At the DFT-PBE level, a substitutional fluorine impurity at the oxygen site (FO) (next to 2 Ga) in InGaO<sub>3</sub> (Cm) (1 in 18) shows a cell length a of 13.18 Å, a lattice parameter b of 3.302 Å, a c of 6.155 Å, a mean dopant–neighbour distance over the 2 closest atoms of 2.062 Å and an atomic volume change ΔΩ/Ω<sub>0</sub> of 3.275 %.
According to DFT-PBE, a substitutional arsenic impurity at the phosphorus site (AsP) (next to 2 Mo and 4 W) in TaWMo<sub>2</sub>P<sub>4</sub> (Pmm2) (under -0.8% of biaxial strain in the (001) plane (on the ordered crystal's own axes), 25% As) has a cell length a of 3.201 Å, a lattice parameter b of 3.234 Å, a c of 11.68 Å, a mean dopant–neighbour distance over the 6 closest atoms of 2.557 Å and an atomic volume change ΔΩ/Ω<sub>0</sub> of 2.263 %.
At the DFT-PBEsol level, AlSc<sub>4</sub>N<sub>5</sub> (I4/m) shows a cell length a of 6.938 Å, a c of 4.423 Å, a theoretical density of 4.318 g/cm3, a mean distance to the closest neighbouring atom of 2.154 Å and a shortest interatomic contact of 2.127 Å.
According to DFT-PBE, Nb<sub>3</sub>B<sub>4</sub> (Immm) (under -2% of biaxial strain in the (001) plane) has a cell length a of 3.085 Å, a lattice parameter b of 3.241 Å and a c of 14.26 Å. When Nb3B4 (Immm) is measured, a = 3.137, b = 3.305, c = 14.82 Å (diffraction, on the paper's own axes).
At the PBE+D3(BJ) level, AlNbN<sub>2</sub>Br<sub>2</sub> (Pm) shows a cell length a of 5.633 Å, a lattice parameter b of 3.261 Å, a c of 5.664 Å, a theoretical density of 4.931 g/cm3, a mean distance to the closest neighbouring atom of 2.188 Å and a conventional unit cell angle β of 94.99 °.
According to DFT-PBEsol, a substitutional fluorine impurity at the oxygen site (FO) in monoclinic NaOH (1 in 8) (remark: doubtful: the cell's symmetry or starting geometry may have kept it from a lower structure) has a cell length a of 3.390 Å, a lattice parameter b of 3.396 Å, a c of 6.715 Å, a mean dopant–nearest-neighbour distance of 1.004 Å and an atomic volume change ΔΩ/Ω<sub>0</sub> of 19.75 %.
According to DFT-PBEsol, a substitutional antimony impurity at the silicon site (SbSi) (site 5 of 8) in SnGe<sub>3</sub>Si<sub>8</sub> (P3m1) (1 in 24) has a cell length a of 3.957 Å, a c of 19.60 Å, a mean dopant–neighbour distance over the 4 closest atoms of 2.623 Å and an atomic volume change ΔΩ/Ω<sub>0</sub> of 1.846 %.
At the DFT (r2SCAN) level, Zr2BC2 (Fmmm) shows a cell length a of 4.729 Å, a lattice parameter b of 4.731 Å, a c of 10.78 Å, a theoretical density of 5.985 g/cm3, a mean distance to the closest neighbouring atom of 1.816 Å and an average distance from Zr to its 5 nearest neighbors of 2.343 Å.
According to DFT-PBE, a substitutional tellurium impurity at the phosphorus site (TeP) (site 2 of 3) in Al<sub>4</sub>P<sub>3</sub>As (R3m) (1 in 12) has a cell length a of 3.961 Å, a c of 38.67 Å, a mean dopant–neighbour distance over the 4 closest atoms of 2.695 Å and an atomic volume change ΔΩ/Ω<sub>0</sub> of 1.840 %.
At the DFT-PBE level, V<sub>6</sub>SnSi (Pm-3) shows a cell length a of 4.835 Å, a theoretical density of 6.646 g/cm3, a mean distance to the closest neighbouring atom of 2.371 Å and an average distance from Sn to its 12 nearest neighbors of 2.739 Å.
According to DFT-PBE, TiVSi<sub>4</sub> (P2<sub>1</sub>/m) has a cell length a of 6.844 Å, a lattice parameter b of 3.566 Å and a c of 6.973 Å.
According to DFT-PBEsol, a sheet of Ga6Se3Te2S has a cell length a of 6.620 Å and a thickness d from the bottommost to the topmost atom of 4.991 Å.
At the DFT-PBE level, a substitutional fluorine impurity at the oxygen site (FO) (next to 2 Ru and 1 W) in WRuO<sub>4</sub> (Cmmm) (under -2% of biaxial strain in the (010) plane ({110} on the underlying tetragonal axes), 1 in 16) shows a cell length a of 6.681 Å, a lattice parameter b of 6.969 Å, a c of 2.774 Å, a mean dopant–neighbour distance over the 3 closest atoms of 2.078 Å and an atomic volume change ΔΩ/Ω<sub>0</sub> of 0.110 %.
At the DFT (LDA) level, a substitutional tellurium impurity at the phosphorus site (TeP) (site 1 of 2) in cubic Mg<sub>3</sub>P<sub>2</sub> (1 in 16) shows a cell length a of 11.95 Å, a mean dopant–neighbour distance over the 6 closest atoms of 2.834 Å and an atomic volume change ΔΩ/Ω<sub>0</sub> of 1.663 %.
At the DFT (r2SCAN) level, Al<sub>3</sub>GaO<sub>6</sub> (R3) shows a cell length a of 4.817 Å and a c of 13.10 Å.
According to DFT (r2SCAN), O substituting for N in Hf3CN2 (P-3m1) (1 in 8) has a cell length a of 3.228 Å, a c of 7.867 Å, a mean dopant–neighbour distance over the 6 closest atoms of 2.345 Å and an atomic volume change ΔΩ/Ω<sub>0</sub> of 0.100 %.
According to r²SCAN+D3(BJ), Mo<sub>2</sub>S<sub>3</sub>Se (Pmm2) has a cell length a of 3.201 Å, a lattice parameter b of 12.53 Å and a c of 5.542 Å.
At the DFT-PBE level, Au substituting for Ni in MnNiCl4 (Cmmm) (1 in 4) shows a cell length a of 8.261 Å, a lattice parameter b of 8.444 Å, a c of 3.679 Å, a mean dopant–neighbour distance over the 6 closest atoms of 2.611 Å and an atomic volume change ΔΩ/Ω<sub>0</sub> of 3.129 %.
At the DFT-PBEsol level, a substitutional phosphorus impurity at the oxygen site (PO) (site 2 of 2) in orthorhombic perovskite SrHfO<sub>3</sub> (Pnma) (8.33% P) shows a cell length a of 5.734 Å, a lattice parameter b of 8.758 Å, a c of 5.746 Å, a mean dopant–neighbour distance over the 2 closest atoms of 2.511 Å and an atomic volume change ΔΩ/Ω<sub>0</sub> of 7.539 %.
At the rVV10 level, NiPS<sub>3</sub> (C2/m) shows a cell length a of 5.873 Å, a lattice parameter b of 10.17 Å and a c of 6.623 Å. Experiment gives NiPS3 (C2/m) a = 5.808, b = 10.095, c = 6.63 Å (powder X-ray diffraction, on the paper's own axes).
At the DFT (r2SCAN) level, a substitutional silicon impurity at the phosphorus site (SiP) (4-fold site) in gamma-P<sub>3</sub>N<sub>5</sub> (Imm2) (8.33% Si) shows a cell length a of 2.624 Å, a lattice parameter b of 12.90 Å, a c of 4.440 Å, a mean dopant–neighbour distance over the 4 closest atoms of 1.695 Å and an atomic volume change ΔΩ/Ω<sub>0</sub> of 0.961 %.
According to DFT-PBE, a (100) film of AgAl3 (about 10 Å thick ({111} on the underlying cubic axes)) has a cell length a of 4.828 Å, a lattice parameter b of 5.871 Å, a mean distance to the closest neighbouring atom of 2.787 Å and a thickness d from the bottommost to the topmost atom of 7.221 Å.
At the DFT-PBE level, Cu substituting for Co in B20 CoGe (P213) (12.5% Cu) shows a cell length a of 4.666 Å, a mean dopant–neighbour distance over the 13 closest atoms of 2.670 Å and an atomic volume change ΔΩ/Ω<sub>0</sub> of 1.982 %.
At the PBE+D3(BJ) level, AlCl3 (C2/m, no. 12) (-1.5% biaxial strain in the (001) plane) shows a cell length a of 5.846 Å, a lattice parameter b of 10.12 Å and a c of 6.192 Å. Experimentally, AlCl3 (C2/m) has a = 5.914, b = 10.234, c = 6.148 Å (diffraction structure refinement, on the paper's own axes).
According to DFT-PBE, a substitutional zirconium impurity at the lanthanum site (ZrLa) (15-fold site) in LaSi (Cmcm) (12.5% Zr) has a cell length a of 4.438 Å, a lattice parameter b of 13.49 Å, a c of 6.571 Å, a mean dopant–neighbour distance over the 15 closest atoms of 3.372 Å and an atomic volume change ΔΩ/Ω<sub>0</sub> of -4.012 %.
At the DFT (LDA) level, a substitutional bismuth impurity at the zinc site (BiZn) (site 3 of 5) in Zn<sub>5</sub>Se<sub>4</sub>Te (Cm) (1 in 15) shows a cell length a of 6.977 Å, a lattice parameter b of 4.082 Å, a c of 16.67 Å, a mean dopant–neighbour distance over the 4 closest atoms of 2.865 Å and an atomic volume change ΔΩ/Ω<sub>0</sub> of 3.390 %.
At the DFT-PBEsol level, a substitutional bismuth impurity at the lanthanum site (BiLa) in orthorhombic LaScO<sub>3</sub> (Pnma) (1 in 8) shows a cell length a of 5.772 Å, a lattice parameter b of 8.040 Å, a c of 5.626 Å, a mean dopant–neighbour distance over the 8 closest atoms of 2.626 Å and an atomic volume change ΔΩ/Ω<sub>0</sub> of -0.086 %.
According to DFT-PBEsol, a substitutional bismuth impurity at the cadmium site (BiCd) (site 2 of 2) in CdHgS<sub>2</sub> (Cm) (25% Bi) has a cell length a of 15.79 Å, a lattice parameter b of 4.220 Å, a c of 7.135 Å, a mean dopant–neighbour distance over the 4 closest atoms of 2.742 Å and an atomic volume change ΔΩ/Ω<sub>0</sub> of 2.177 %.
According to DFT-PBEsol, Ta2Nb2P3N (C2) has a cell length a of 4.555 Å, a lattice parameter b of 11.10 Å, a c of 4.548 Å and a conventional unit cell angle β of 91.34 °.
According to DFT-PBE, hcp Rh has a cell length a of 2.724 Å, a c of 4.385 Å, a theoretical density of 12.13 g/cm3, a mean distance to the closest neighbouring atom of 2.698 Å and a shortest interatomic contact of 2.698 Å. In the lab, Rh (fcc, Fm-3m) shows a density of 12.4 g/cm³ (298 K).
At the DFT-PBEsol level, a sheet of SiAs (remark: doubtful: the k-mesh, or the interpolation on it, may be too coarse) shows a cell length a of 3.695 Å and a lattice parameter b of 20.99 Å.
According to DFT (r2SCAN), a substitutional indium impurity at the silicon site (InSi) (site 1 of 2) in HfSnSi<sub>2</sub>O<sub>8</sub> (I-4m2) (12.5% In) has a cell length a of 6.566 Å, a c of 6.133 Å, a mean dopant–neighbour distance over the 4 closest atoms of 1.968 Å and an atomic volume change ΔΩ/Ω<sub>0</sub> of 3.296 %.